Calculated properties

Formula & Space group & Case & Functional & Remark & Result & expt. \\
\hline
YAl2N3 & P21/m & (100) surface, 11.1 Å film & r2SCAN+SOC & - & CBM depth below vacuum 2.56 eV & - \\
ScAgP₂S₆ & P3̄1c & - & PBE+D3(BJ) & - & m_h* (harmonic average over directions) 1.613 mₑ & - \\
(110) CsCl-type HfCo surface & - & thickness t = 8.9 Å & PBE & - & electron work function 3.94 eV & - \\
(100) tetragonal rutile VO₂ surface & - & thickness t = 6.9 Å & vdW-DF-cx & doubtful: it includes the strain energy of another functional's geometry & surface energy per unit area 1.05 J m-2 & - \\
ZrPt2Se6 & P-3m1 & As substituting for Se (site 2 of 3), 1 in 24 & rev-vdW-DF2 & - & DOS within ~0.4 eV of E_F 0.234 states/eV per atom & - \\
δ-WN & P-6m2 & (11-20) surface, 14.2 Å film & WC & doubtful: it includes the strain energy of another functional's geometry & surface energy per unit area 2.01 J m-2 & - \\
Nb₂S₃Te & Pmn2₁ & neutral Hᵢ defect, 24-atom supercell, referenced to the pure elements & vdW-DF-cx & doubtful: it includes the strain energy of another functional's geometry & ΔE_f -0.56 eV & - \\
Ag2O & - & (111) film, about 8 Å thick, with Se for the outermost O & revPBE & - & calculated minimum direct band gap 0.881 eV & - \\
w-BN & P63mc & (11-20) surface, 6.4 Å film & HSE06@PBE & - & ionisation energy 7.36 eV & - \\
Al₆As₃SbP₂ & Cm & - & MACE-MPA-0+D3(BJ) (machine-learned potential) & - & incompressibility 88 GPa & - \\
(112̄0) CrNbC₂ surface & P6̄m2 & thickness t = 8.7 Å & r2SCAN & doubtful & electron work function 3.81 eV & - \\
Hf₃ZrTeS₄Se₃ & Cm & - & MACE-MPA-0 (machine-learned potential) & doubtful: it includes the strain energy of another functional's geometry & formation energy per atom -1.39 eV per atom & - \\
WZrMo₂Se₈ & Pmm2 & - & PET-OMAD-S (machine-learned potential) & doubtful: it includes the strain energy of another functional's geometry & ΔH_mix relative to WMo₃Se₈ (Pmm2) and WZr₃Se₈ (Pmm2) 35.48 meV/atom & - \\
alpha-GeSe & Pnma & 2D slab, N = 3 layers & LDA & - & calculated minimum direct band gap 0.585 eV & GeSe (Pnma): smallest direct gap 1.52 eV (nanostructure, 4 layers, diffuse reflectance) \\
Pb2TeS & R-3m & (11-20) surface, 6.5 Å film & HSE06 & - & CBM depth below vacuum 4.36 eV & - \\
HfZrC₂ & P6̄m2 & - & MACE-MPA-0 (machine-learned potential) & - & mean atomic volume 12.8 Å3/atom & - \\
TaWO₄ & Cmmm & - & r2SCAN & - & cell length a 7.027 angstrom; b 7.066 angstrom; c 2.766 angstrom & - \\
Cu₂SeBr & R3m & - & PBEsol & - & formation energy per atom -0.24 eV per atom & - \\
ZrTi₅O₆ & P6̄ & - & MACE-MPA-0 (machine-learned potential) & - & incompressibility 179 GPa & - \\
PaIr3 & P4/mmm & Ag substituting for Ir (site 2 of 2), under +2.4% of biaxial strain in the (001) plane, 1 in 24 & LDA & - & DOS within ~0.4 eV of E_F 0.565 states/eV per atom & - \\
Ta₃Se₂S₂ & Cm & - & MACE-MPA-0 (machine-learned potential) & - & formation energy per atom -0.78 eV per atom & - \\
spinel ZnCr₂S₄ & - & - & BLYP & - & highest spin moment of any atom 3.012 μB & - \\
(001) BaSeS₃ surface & P2₁/m & thickness t = 13.6 Å & HSE06@PBE & - & ionisation energy 5.53 eV & - \\
(001) alpha-PbO2-type SnO₂ surface & Pbcn & thickness t = 10.5 Å & PW91 & - & ionisation energy 7.27 eV & SnO2 (P42/mnm): ionisation energy 8.6 eV \\